Calculated properties

We ran r2SCAN on Mn₂CoSn (F-43m) (at 20 GPa) and found that its unit-cell edge length a is 5.945 Å, its density is 9.090 g/cc, its ⟨d_NN⟩ is 2.574 Å, its minimum first-shell coordination distance d_min of Sn is 2.574 Å, its maximum first-shell Sn–neighbour separation r_max is 2.574 Å and its relative change in volume ΔV/V_0 is -12.17 %. When Mn2CoSn (F-43m) at ambient pressure is measured, a = 6.059 Å (polycrystal, powder XRD).
When ordered In₀.₂₅Al₀.₇₅P₀.₂₅As₀.₇₅ (Pmm2) (-1.6% uniaxial strain along [001]) is calculated with HSE06, the unit-cell edge length a is 4.067 Å, the lattice parameter b is 4.068 Å, the lattice parameter c is 11.29 Å, the density is 4.015 g/cc, the ⟨d_NN⟩ is 2.452 Å and the minimum first-shell coordination distance d_min of In is 2.593 Å.
When Pb2ZrTiO6 (P4/mmm) is calculated with r2SCAN, the unit-cell edge length a is 4.072 Å, the lattice parameter c is 8.061 Å, the density is 8.067 g/cc and the ⟨d_NN⟩ is 2.149 Å.
When CuIn₃Bi₃ (Fmm2) is calculated with PBEsol, the unit-cell edge length a is 4.473 Å, the lattice parameter b is 4.858 Å, the lattice parameter c is 32.78 Å, the density is 9.652 g/cc and the ⟨d_NN⟩ is 3.072 Å.
When C5H10N2O5 (C2/c) (at 1 GPa) is calculated with rVV10, the unit-cell edge length a is 18.84 Å, the lattice parameter b is 6.377 Å, the lattice parameter c is 6.024 Å, the density is 1.635 g/cc, the ⟨d_NN⟩ is 1.109 Å and the minimum first-shell coordination distance d_min of N is 1.021 Å. Experimentally, C5H10N2O5 (C2/c) has a = 18.725, b = 6.512, c = 6.421 Å (150 K, X-ray diffraction, on the paper's own axes).
When ordered PbMgS₀.₅Se₁.₅ (P4mm) (at 4.5 GPa) is calculated with HSE06, the unit-cell edge length a is 4.045 Å, the lattice parameter c is 11.22 Å, the density is 6.622 g/cc, the ⟨d_NN⟩ is 2.641 Å, the minimum first-shell coordination distance d_min of S is 2.508 Å and the maximum first-shell S–neighbour separation r_max is 2.508 Å.
We ran r2SCAN+D3(BJ) on RuO₄ (C2/c) (-2% biaxial strain in the (001) plane) and found that its unit-cell edge length a is 8.961 Å, its lattice parameter b is 4.221 Å, its lattice parameter c is 8.325 Å, its density is 3.881 g/cc, its ⟨d_NN⟩ is 1.688 Å and its minimum first-shell coordination distance d_min of O is 1.688 Å. Experimentally, unstrained RuO4 (monoclinic, C2/c) has a density of 3.29 g/cm³ (relative density).
When ordered Mg₀.₄Cd₀.₆Se (I-4m2) is calculated with HSE06, the unit-cell edge length a is 4.298 Å, the lattice parameter c is 30.22 Å, the density is 4.645 g/cc and the ⟨d_NN⟩ is 2.612 Å.
When MnGaGe (P4/nmm) (+2.4% biaxial strain in the (001) plane) is calculated with PBEsol, the unit-cell edge length a is 3.972 Å, the lattice parameter c is 5.674 Å, the density is 7.318 g/cc, the ⟨d_NN⟩ is 2.491 Å, the minimum first-shell coordination distance d_min of Ge is 2.477 Å and the maximum first-shell Ge–neighbour separation r_max is 2.811 Å. In experiments on unstrained MnGaGe (P4/nmm), a = 3.966, c = 5.885 Å.
We ran r2SCAN on Gd2S3-type Y₂O₃ (Pnma) (+1.6% biaxial strain in the (001) plane) and found that its unit-cell edge length a is 6.073 Å, its lattice parameter b is 3.369 Å, its lattice parameter c is 12.72 Å, its density is 5.762 g/cc, its ⟨d_NN⟩ is 2.279 Å and its minimum first-shell coordination distance d_min of O is 2.255 Å. As measured, unstrained Y2O3 (Ia-3) has a density of 5.01 g/cm³ (theoretical density).
When Ba4SbBr5 (C2/m) is calculated with HSE06, the unit-cell edge length a is 19.89 Å, the lattice parameter b is 4.994 Å, the lattice parameter c is 8.551 Å, the density is 4.329 g/cc, the ⟨d_NN⟩ is 3.279 Å and the lattice parameter β (conventional cell) is 104.8 °.
We ran r2SCAN on TiPtGe (P4/nmm) and found that its unit-cell edge length a is 4.406 Å, its lattice parameter c is 5.719 Å, its density is 9.440 g/cc, its ⟨d_NN⟩ is 2.605 Å, its minimum first-shell coordination distance d_min of Ti is 2.557 Å and its maximum first-shell Ti–neighbour separation r_max is 3.116 Å.
We ran HSE06+D3 on LiCaCl₃ (Cmc2₁) and found that its unit-cell edge length a is 4.757 Å, its lattice parameter b is 14.86 Å, its lattice parameter c is 6.360 Å, its density is 2.266 g/cc, its ⟨d_NN⟩ is 2.457 Å and its minimum first-shell coordination distance d_min of Cl is 2.347 Å.
When stannite Cu₂HgSnS₄ is calculated with r2SCAN, the unit-cell edge length a is 5.589 Å, the lattice parameter c is 10.93 Å, the density is 5.590 g/cc, the ⟨d_NN⟩ is 2.358 Å, the minimum first-shell coordination distance d_min of Cu is 2.308 Å and the maximum first-shell Cu–neighbour separation r_max is 2.308 Å. Experimentally, it has a = 5.582, c = 10.893 Å (powder XRD) and a density of 5.66 g/cm³ (tetragonal, from X-ray cell).
We ran r2SCAN on ordered In₁.₅Ga₀.₅S₂Te (Cm) (at 3 GPa) and found that its unit-cell edge length a is 13.13 Å, its lattice parameter b is 3.933 Å, its lattice parameter c is 11.35 Å, its density is 4.955 g/cc, its ⟨d_NN⟩ is 2.446 Å and its minimum first-shell coordination distance d_min of Te is 2.598 Å.
When Na₂HgBr₄ (Cmmm) is calculated with r2SCAN, the unit-cell edge length a is 8.400 Å, the lattice parameter b is 11.85 Å, the lattice parameter c is 4.145 Å, the density is 4.556 g/cc and the ⟨d_NN⟩ is 2.879 Å.
We ran HSE06 on Li₅NBr₂ (Immm) and found that its unit-cell edge length a is 3.883 Å, its lattice parameter b is 6.018 Å, its lattice parameter c is 11.73 Å, its density is 2.527 g/cc, its ⟨d_NN⟩ is 2.101 Å and its minimum first-shell coordination distance d_min of Li is 1.907 Å. Experimentally, it has a = 6.024, b = 11.796, c = 3.907 Å (powder X-ray diffraction, on the paper's own axes).
We ran PBEsol on CeAg3Sb2 (P-3m1) and found that its unit-cell edge length a is 4.603 Å, its lattice parameter c is 7.223 Å, its density is 8.861 g/cc and its ⟨d_NN⟩ is 2.855 Å.
We ran r2SCAN on VHfCN (R3m) (-1.5% uniaxial strain along [1-100]) and found that its unit-cell edge length a is 3.064 Å, its lattice parameter c is 15.09 Å, its density is 10.28 g/cc, its ⟨d_NN⟩ is 2.132 Å, its minimum first-shell coordination distance d_min of V is 2.085 Å and its maximum first-shell V–neighbour separation r_max is 2.181 Å.
We ran r2SCAN+D3(BJ) on PtNb₂S₄Se₂ (C2/m) and found that its unit-cell edge length a is 12.17 Å, its lattice parameter b is 3.308 Å, its lattice parameter c is 9.936 Å, its density is 6.110 g/cc, its ⟨d_NN⟩ is 2.424 Å and its lattice parameter β (conventional cell) is 115.0 °.
We ran HSE06 on ordered KInAs₀.₇₅P₀.₂₅ (P1) and found that its unit-cell edge length a is 5.952 Å, its lattice parameter b is 8.524 Å, its lattice parameter c is 8.965 Å, its density is 3.913 g/cc and its ⟨d_NN⟩ is 2.889 Å.
When wurtzite ZnTe (P63mc) (-1% uniaxial strain along [11-20]) is calculated with HSE06, the unit-cell edge length a is 4.336 Å, the lattice parameter c is 7.139 Å, the density is 5.553 g/cc, the ⟨d_NN⟩ is 2.652 Å, the minimum first-shell coordination distance d_min of Te is 2.652 Å and the maximum first-shell Te–neighbour separation r_max is 2.664 Å. Measurements on unstrained ZnTe (F-43m) find a density of 5.72 g/cm³. Measurements on unstrained ZnTe (wurtzite, P63mc) find a = 4.31, c = 7.09 Å (298 K).
We ran r2SCAN on Ca2MnBiO6 (C2/m) (-2.4% uniaxial strain along [010]) and found that its unit-cell edge length a is 9.568 Å, its lattice parameter b is 5.460 Å, its lattice parameter c is 5.677 Å, its density is 5.939 g/cc, its ⟨d_NN⟩ is 2.029 Å and its minimum first-shell coordination distance d_min of O is 1.897 Å.
We ran r2SCAN+D3(BJ) on C₄H₉NO₂Se (P-1) (+1% uniaxial strain along [010]) and found that its unit-cell edge length a is 5.181 Å, its lattice parameter b is 5.518 Å, its lattice parameter c is 11.43 Å, its density is 2.001 g/cc, its ⟨d_NN⟩ is 1.152 Å and its minimum first-shell coordination distance d_min of Se is 1.468 Å.